First-principles data

DFT-PBEsol predicts that AuAg$_{3}$ (Pmmn, No. 59) has a cell volume per atom of 16.7 Å3/atom. SevenNet-l3i5 (machine-learned potential) gives KAg2SbTe4 (I-42m) a cell volume per atom of 36.8 Å3/atom. CHGNet 0.3.0 (machine-learned potential) predicts that Ga$_{2}$AlAs$_{3}$ (P3m1, No. 156) has a cell volume per atom of 23.7 Å3/atom. Stillinger-Weber (force field) predicts that Hg$_{2}$Cd$_{2}$Se$_{2}$TeS (Cmm2, No. 35) has a cell volume per atom of 28.5 Å3/atom. DFT-r2SCAN gives chromium tantalate (I4$_{1}$md, No. 109) a cell volume per atom of 10.9 Å3/atom. DFT-PBEsol predicts that Mg$_{3}$AlSi$_{8}$ (R$\bar{3}$m, No. 166) has a cell volume per atom of 18.6 Å3/atom. DFT-PBEsol gives InAlO3 (Cm) a cell volume per atom of 11.1 Å3/atom. DFT-PBE predicts that ordered Ta$_{0.5}$Nb$_{0.5}$C (P$\bar{6}$m2, No. 187) has a cell volume per atom of 13.2 Å3/atom. PET-OMAD-S (machine-learned potential) gives lithium cobalt oxide (P6$_{3}$mc, No. 186) a cell volume per atom of 8.0 Å3/atom. Measurements on LiCoO2 (R-3m) find a volume of 8.04 Å³/atom (298 K, diffraction). PW91 predicts that Zr$_{2}$NiPdSn$_{2}$ (P$\bar{4}$m2, No. 115) has a cell volume per atom of 20.6 Å3/atom. DFT-r2SCAN gives Ga$_{4}$PN$_{3}$ (Cm, No. 8) a cell volume per atom of 13.8 Å3/atom. PET-OMat-S (machine-learned potential) predicts that NiPt (P$\bar{6}$m2, No. 187) has a cell volume per atom of 13.5 Å3/atom. DFT-PBE gives monoclinic Pd$_6$Rb$_3$KTe$_8$ (C2, #5) a cell volume per atom of 32.8 Å3/atom. SevenNet-0 (machine-learned potential) gives alpha-bismuth a cell volume per atom of 35.9 Å3/atom. Experimentally, it has a volume of 35.39 Å³/atom (diffraction). DFT-r2SCAN gives Al$_{3}$PAs$_{2}$ (P3m1, No. 156) a cell volume per atom of 22.1 Å3/atom. DFT-PBEsol predicts that Sb$_{2}$PS$_{2}$ (C2/m, No. 12) has a cell volume per atom of 22.3 Å3/atom. DFT-r2SCAN gives Mn3Fe3SbP2 (P-6) a cell volume per atom of 12.7 Å3/atom. DFT-PBEsol gives TaNb$_{2}$N$_{3}$ (P$\bar{6}$2m, No. 189) a cell volume per atom of 10.7 Å3/atom. PET-MAD-S 1.6 (machine-learned potential) predicts that Ba$_{3}$CaF$_{4}$Cl$_{4}$ (I4mm, No. 107) has a cell volume per atom of 22.2 Å3/atom. DFT-PBEsol gives ordered In$_{0.5}$Ga$_{0.5}$P (P3m1, No. 156) a cell volume per atom of 22.6 Å3/atom. SevenNet-0 (machine-learned potential) predicts that hexagonal chromium disilicide has a cell volume per atom of 11.9 Å3/atom. In experiments on CrSi2 (P6222), the volume is 12.02 Å³/atom (diffraction). PET-OMat-S (machine-learned potential) gives SnGeCSi$_{5}$ (Amm2, No. 38) a cell volume per atom of 18.5 Å3/atom. DFT (LDA) gives molybdomenite (lead selenite) a cell volume per atom of 15.1 Å3/atom. Experiment gives PbSeO3 (P21/m) a volume of 16.00 Å³/atom (diffraction). DFT-PBE gives ordered Hf$_{0.5}$Ti$_{0.5}$Si (P2$_{1}$/m, No. 11) a cell volume per atom of 16.1 Å3/atom.